Simulation summary

Ti2VO6 [P21/c]; r2SCAN+U; mass per unit volume 4.42 g/cm³; formation energy with respect to competing phases 9 meV atom⁻¹
Al3Sn2F17 [C2/m, monoclinic]; r²SCAN; magnetic moment per atom 0.0 Bohr magnetons per atom
Ti2InN [P63/mmc], (0001) surface; r²SCAN; work function φ 4.5 eV
ZnPd2SiO5 [P2/m, monoclinic]; r²SCAN; cell volume per atom 12 Å^3/atom
Hf2NiGe [P2_1/m, monoclinic]; r²SCAN; mass per unit volume 11.71 g/cm³; formation energy with respect to competing phases 39 meV atom⁻¹; cohesive energy (E_coh) 5.97 eV/atom; total density of states (TDOS) at EF 0.61 per eV per atom
Mg2WSe4 [Cm, monoclinic]; r2SCAN+rVV10; mass per unit volume 5.96 g/cm³; formation energy with respect to competing phases 69 meV atom⁻¹; cohesive energy (E_coh) 4.30 eV/atom
ZnBe2Se3 [Cc, monoclinic]; r2SCAN+rVV10; mass per unit volume 4.74 g/cm³; formation energy with respect to competing phases 12 meV atom⁻¹; cohesive energy (E_coh) 3.82 eV/atom
Zn2AuSbO6 [Pbam]; r2SCAN+rVV10; theoretical minimum direct band gap 1.45 eV
TlFeO2 [Ima2]; r2SCAN+U; cell volume per atom 16 Å^3/atom
Lu3Sc5Ni8 [Pm-3m]; r²SCAN; cell volume per atom 16 Å^3/atom
Pt2IrO6 [Pbcn]; r²SCAN; mass per unit volume 11.71 g/cm³; formation energy with respect to competing phases 51 meV atom⁻¹; cohesive energy (E_coh) 4.63 eV/atom
Fe2VO5 [C2/c]; r2SCAN+U; G-modulus 90 GPa; modulus of elasticity 235 GPa
CsZnSb [P6_3/mmc, hexagonal]; r2SCAN+rVV10; cell volume per atom 36 Å^3/atom
MoFe3Al6Si2(110) surface [P4/nmm, tetragonal]; r²SCAN; surface energy 1.7 J/m^2
Ta4Mo2C5 [R-3m, rhombohedral]; r²SCAN; cell volume per atom 12 Å^3/atom
TiMn3Ir4 [Cmmm, orthorhombic]; SCAN (remark: the magnetic order is undecided); maximum local magnetic moment 3.52 μ_B; magnetisation μ0M 0.33 T; abs((N_↑ − N_↓)/(N_↑ + N_↓)) at EF 5 %
Nb4SiC3 MAX phase; r²SCAN; G-modulus 136 GPa; modulus of elasticity 345 GPa
YCo4Si [P-6m2]; r²SCAN; maximum local magnetic moment 1.85 μ_B; magnetisation μ0M 0.79 T; abs((N_↑ − N_↓)/(N_↑ + N_↓)) at EF 34 %; energy change from FM to the most stable non-FM ordering 59.2 meV per magnetic atom; vs measured: YCo4Si (hexagonal CaCu5-type, P6/mmm): ordered moment = 0.56 μB (for Co, 5 K, powder neutron diffraction), saturation moment per atom = 0.4483 μB (powder, 5 K, SQUID magnetisation)
ScCoPd2 [P4/mmm, tetragonal]; GGA-PBEsol; bulk modulus K 164 GPa
Cu2MoO5 [C2/m, monoclinic]; r²SCAN; cell volume per atom 13 Å^3/atom
Lu3CuO5 [Pnma, orthorhombic]; r²SCAN; magnetic moment per atom 0.0 Bohr magnetons per atom
CsSrI3(101) surface [Pnma, orthorhombic]; r²SCAN; surface energy 0.2 J/m^2
Rb2K4CdP2Te [R-3m, rhombohedral]; r²SCAN; cell volume per atom 41 Å^3/atom
B2 PdBe [Pm-3m, cubic]; GGA-PBEsol; mass per unit volume 8.75 g/cm³; formation energy with respect to competing phases -53 meV atom⁻¹; total density of states (TDOS) at EF 0.48 per eV per atom; vs measured: density = 8.54 g/cm³ (X-ray density)
Fe5GaAl4 [P4/mmm, tetragonal]; r²SCAN; theoretical Eg 0.0 eV
Ti2Ta2N3 [R-3m, rhombohedral]; r²SCAN; G-modulus 149.5 GPa; modulus of elasticity 383 GPa
MnTi2N2 [P4/nmm]; r²SCAN; magnetic moment per atom 0.0 Bohr magnetons per atom
TiFeGe [P-62m, hexagonal]; r²SCAN; magnetic moment per atom 0.0 Bohr magnetons per atom
CuHgO2 [I4_1/a, tetragonal]; r2SCAN+U; cell volume per atom 13 Å^3/atom
Co9H7 [P-31m]; r²SCAN; maximum local magnetic moment 1.66 μ_B; magnetisation μ0M 0.57 T; abs((N_↑ − N_↓)/(N_↑ + N_↓)) at EF 70 %; energy change from FM to the most stable non-FM ordering -11 meV per magnetic atom
NaBa2IrO6(331) surface [Fm-3m, cubic]; r²SCAN; surface energy 0.8 J/m^2
fergusonite YNbO4 [C2/c]; AFQMC on cohesion (with the RPA's size correction); atomisation energy per atom calculated with AFQMC 7.21 eV/atom; relative correlation contribution to the cohesive energy 36 %